DFT results

* CaF2-type NiSi₂: DFT-PBEsol atomic volume 13.2 Å^3/atom; vs measured: volume 13.17 Å³/atom (diffraction)
* 3R-NbS₂: PBE+D3(BJ) a-axis lattice constant 3.301 angstrom, length of lattice vector c 17.66 angstrom, ρ_calc 4.694 g/cc, mean nearest-neighbor separation 2.464 angstrom; vs measured: a = 3.33, c = 17.91 Å (rhombohedral), density 4.4 g/cm³ (rhombohedral, 298 K)
* GaMg₆Sb in #25: DFT-PBEsol near-Fermi-level density of states (DOS, window half-width ≈ 0.2 eV) 0.415 states/eV per atom
* ordered MgS₀.₂₅Se₀.₂₅Te₀.₅ in #111, (001) plane strained biaxially by +1%: GW (G0W0@PBE) calculated band gap 3.04 eV
* ordered KAgSe₀.₅Te₀.₅ in #99, uniaxial [001] strain of +2.4%: HSE06@PBE calculated band gap 1.36 eV
* Ge₂LiO₆Os in #225: MACE-MPA-0 (machine-learned potential) (remark: without LO-TO splitting) top zone-centre optical mode 768 cm⁻¹
* ordered HgS₀.₅Se₀.₅ in #166, in the Pb₂SSe lattice: PW91 near-Fermi-level density of states (DOS, window half-width ≈ 0.2 eV) 0.620 states/eV per atom, mean magnitude of the group velocity on the Fermi surface 4.015 10⁵ m/s
* Ge₂Pt₃Si₂Zr in #6: DFT-PBEsol calculated band gap 0.00 eV
* ordered GeS₀.₂₅Se₀.₅Te₀.₂₅ in #6, (001) plane strained biaxially by +1%: rev-vdW-DF2 hole effective mass (harmonic mean over directions) 0.662 m_0, elastic strain energy 1.205 meV per atom, ⟨σ_∥⟩ (tension positive) 0.828 GPa
* NbTi3Si8 in Pmm2, -1% uniaxial strain along [100]: PET-OMat-S (machine-learned potential) atomic volume 14.5 Å^3/atom
* CrGe₂La in #63, +1.12% [100]/[001] shear strain: DFT-PBEsol net magnetization 0.83 μB per atom
* wurtzite Si₀.₅Ge₀.₅ in #186: DFT-PBE modulus of rigidity (Hill average) 55.75 GPa, E_VRH 133.7 GPa, ΔE relative to Imm2 21.77 meV per atom, Poisson's ratio (Voigt–Reuss–Hill average) 0.199, estimated Vickers hardness (empirical correlation) 8.418 GPa
* MgO₃Ru in #15: MACE-MPA-0 (machine-learned potential) formation energy per atom -1.69 eV atom⁻¹
* AlLa₂MnO₆ in #123, P = 12 GPa: PW91 (remark: doubtful) spin polarisation near the Fermi level -53.05 %, highest spin magnetic moment among all atomic sites 3.074 μB
* HNaO₄Se in #14: LAK calculated band gap 4.45 eV
* GeInLi₄ in #187: BLYP near-Fermi-level density of states (DOS, window half-width ≈ 0.2 eV) 0.323 states/eV per atom
* O₄SnTe in #65: PBE+D3(BJ) electron effective mass m* 0.42 m_0
* ordered Ge₀.₅Si₀.₅O₂ in #65, uniaxial [100] strain of +3%: rigid-ion Morse (force field) atomic volume 9.0 Å^3/atom
* BaSr2MgGe2O8 in P-3m1, on the lattice of BaSr2MgSi2O8: HSE06@PBE calculated band gap 5.77 eV
* Cu₆MoS₈Sn in #6: DFT-PBEsol atomic volume 18.4 Å^3/atom
* Ge₂Na in #164: PBE+D3(BJ) atomic volume 23.0 Å^3/atom
* CrNaO₂ in #12: PW91 net magnetization 0.00 μB per atom
* Hf₂Se₆Zr in #164, +2.4% biaxial strain in (0001), no Poisson relaxation: DFT-r2SCAN calculated band gap 0.58 eV
* CdI2-type HfS₂, +2.4% biaxial strain in (0001), no Poisson relaxation: PBE+D3(BJ) mean nearest-neighbor separation 2.556 angstrom, minimum distance from Hf to its nearest neighbors 2.556 angstrom, longest Hf bond length in the first coordination shell 2.556 angstrom